Crystal & Symmetry & System & Method & Remark & Theoretical band gap [eV] & lab value \\
\hline
AsInS$_3$Se & P1, #1 & - & HSE06 & - & 2.6 & - \\
GaN$_6$Sc$_5$ & P2/m, #10 & - & HSE06 & - & 1.3 & - \\
LiO2Cl & Cmcm & at 1 GPa & GW (G0W0@HSE06) & - & 7.0 & - \\
AlAsBa$_2$O$_6$ & Fm$\bar{3}$m, #225 & - & HSEsol & - & 2.7 & - \\
AgAlCaZn$_2$ & Imm2, #44 & lattice fixed to that of SrAgZn$_2$Al & HISS & - & 0.0 & - \\
VRh & P2/m & +2% biaxial strain in the (001) plane, other dimensions held & HSE06 & - & 0.0 & - \\
cubic Rb2LiYF6 & Fm-3m & - & PBEsol & - & 7.1 & - \\
MgCrO$_4$ (magnesium chromate) & Cmcm, #63 & - & mBJ & - & 2.8 & - \\
NbPt$_2$ & Fd$\bar{3}$m, #227 & lattice fixed to that of NbCo$_2$ & LDA (VWN)+SOC & - & 0.0 & - \\
RuSn2 & I4/mcm & +2% biaxial strain in the (110) plane & HSE06 & - & 0.0 & - \\
AuCuRb$_2$Se$_2$ & C2/m, #12 & - & WC & - & 1.4 & - \\
BGaP$_2$ & P3m1, #156 & - & sX-LDA & - & 0.7 & - \\
C$_2$SiTi & Pmn2$_1$, #31 & - & HSEsol & - & 1.7 & - \\
AuF$_6$Fe & R$\bar{3}$, #148 & - & GW (G0W0@HSE06) & - & 4.1 & - \\
Al$_2$GaPSb$_2$ & P3m1, #156 & +3.6% equibiaxial strain in (0001) & B3LYP & - & 0.6 & - \\
Br$_2$ClNa$_3$ & P$\bar{3}$m1, #164 & at a pressure of 0.5 GPa & HSE06 & - & 5.6 & - \\
Ru4CoAl5 & P4/mmm & - & r2SCAN-L & - & 0.0 & - \\
AlGa$_2$N$_3$ & P3m1, #156 & [0001] axis strained uniaxially by +2% & HSE06 & - & 3.5 & AlGa2N3 (alloy, P63mc): band gap = 4.09 eV (film, photoluminescence peak) \\
Br$_7$IMg$_2$V$_2$ & Cm, #8 & - & HISS & not the ground state & 5.0 & - \\
Fe$_2$MoNi & P4/mmm, #123 & at a pressure of 2.5 GPa & LDA (VWN) & - & 0.0 & - \\
Ge$_4$Ni$_2$TiZr & P4mm, #99 & at a pressure of 10 GPa & HSE12s & - & 0.0 & - \\
Ge$_2$Si$_2$TaV & Amm2, #38 & - & HSE06 & - & 0.0 & - \\
Ga$_2$MgSe$_3$Te & P1, #1 & - & HSE06 & - & 2.6 & - \\
AlB$_2$GaIn$_2$N$_6$ & P1, #1 & - & PBEsol & - & 1.6 & - \\